Simulation summary

* Ni2Ta, (110)-cut slab, approximately 11 Å thick, with Ti on the outermost Ni sites: LDA density of states N(E) averaged over approximately E_F ± 0.2 eV 1.254 states/eV per atom
* WMo3 (P4/mmm): PBEsol density of states N(E) averaged over approximately E_F ± 0.2 eV 0.554 states/eV per atom
* monoclinic NbSSe (Pm), two-dimensional (2D) nanosheet, 1L: PBE+rVV10L density of states N(E) averaged over approximately E_F ± 0.2 eV 0.778 states/eV per atom
* ZrN, (10-10)-cut slab, approximately 8 Å thick, with Ta on the outermost Zr sites: r2SCAN density of states N(E) averaged over approximately E_F ± 0.2 eV 0.256 states/eV per atom
* tetragonal Al5Ni4Pt (P4/mmm): PBEsol density of states N(E) averaged over approximately E_F ± 0.2 eV 0.413 states/eV per atom, Hill-averaged shear modulus G_H 68.78 GPa, Hill-averaged Young's modulus 182.9 GPa, elastic modulus C11 221.4 GPa, elastic modulus C12 149.1 GPa, elastic modulus C13 162.3 GPa [experiment: Al5Ni4Pt (alloy, Pm-3m): Young's modulus = 184 GPa (scanning acoustic microscopy and depth-sensing indentation)]
* TiH2, (101)-cut slab, approximately 8 Å thick, with O on the outermost H sites: PBE (remark: doubtful) density of states N(E) averaged over approximately E_F ± 0.2 eV 0.361 states/eV per atom
* rhombohedral Ag (R-3m): SCC-DFTB (tight binding) density of states N(E) averaged over approximately E_F ± 0.2 eV 0.341 states/eV per atom, average electron speed at the Fermi level 11.24 10⁵ m/s
* (1 0 1) phi-In2Ag surface, d_slab = 11.1 Å: LDA (remark: doubtful) density of states N(E) averaged over approximately E_F ± 0.2 eV 0.388 states/eV per atom
* CrB-type NiB: revPBE density of states N(E) averaged over approximately E_F ± 0.2 eV 0.283 states/eV per atom, average electron speed at the Fermi level 4.793 10⁵ m/s
* (0001) hexagonal IrMn3 surface (P63/mmc), d_slab = 8.1 Å: PBE (remark: doubtful) density of states N(E) averaged over approximately E_F ± 0.2 eV 1.221 states/eV per atom
* orthorhombic NiSi (Pmmn): LDA density of states N(E) averaged over approximately E_F ± 0.2 eV 0.278 states/eV per atom, average electron speed at the Fermi level 5.868 10⁵ m/s
* trigonal HfSeTe (P3m1), two-dimensional (2D) nanosheet, 2-layer: LDA density of states N(E) averaged over approximately E_F ± 0.2 eV 0.237 states/eV per atom
* MgAg2Al (Fm-3m), (110) surface, 9.2 Å film: rev-vdW-DF2 density of states N(E) averaged over approximately E_F ± 0.2 eV 0.347 states/eV per atom
* delta-Al3Pd2 (P-3m1): r2SCAN density of states N(E) averaged over approximately E_F ± 0.2 eV 0.219 states/eV per atom
* VB (Fm-3m), (110) surface, 6.1 Å film: PBE density of states N(E) averaged over approximately E_F ± 0.2 eV 1.024 states/eV per atom
* (0 0 1) FeB-type TiSi surface, d_slab = 9.9 Å: BLYP density of states N(E) averaged over approximately E_F ± 0.2 eV 0.852 states/eV per atom